Simulation summary

When orthorhombic PbPt₂ZrCa (Cmmm) (at 2 GPa) is calculated with DFT (PBEsol), the volume is 20.3 Å³ per atom.
When GaInNAs (R3m) is calculated with r2SCAN+rVV10, the volume is 18.0 Å³ per atom.
We ran MACE-MPA-0+D3(BJ) (machine-learned potential) on Bi2S3 (R-3m) and found that its volume is 25.8 Å³ per atom. As measured, Bi2S3 (Pnma) has a volume of 24.91 Å³/atom (diffraction).
When h-ScN (P63/mmc) is calculated with DFT (PBEsol), the volume is 13.1 Å³ per atom. In the lab, ScN (Fm-3m) shows a volume of 10.94 Å³/atom (diffraction).
We ran DFT (PBEsol) on orthorhombic PtSi (Pnma) (uniaxially strained by +1% along [100]) and found that its volume is 14.9 Å³ per atom. As measured, unstrained PtSi (Pnma) has a volume of 14.95 Å³/atom (diffraction).
We ran DFT (PBEsol) on Mg2PdZn (P4/mmm) (-1% uniaxial strain along [110]) and found that its volume is 16.2 Å³ per atom.
When NiBr2 (P-3m1) is calculated with DFT-LDA, the volume is 21.4 Å³ per atom. In experiments on NiBr2 (R-3m), the volume is 24.21 Å³/atom (diffraction).
When orthorhombic Ti₂NbHfSi₄ (Pmmm) (at 2 GPa) is calculated with DFT (PBE), the volume is 15.5 Å³ per atom.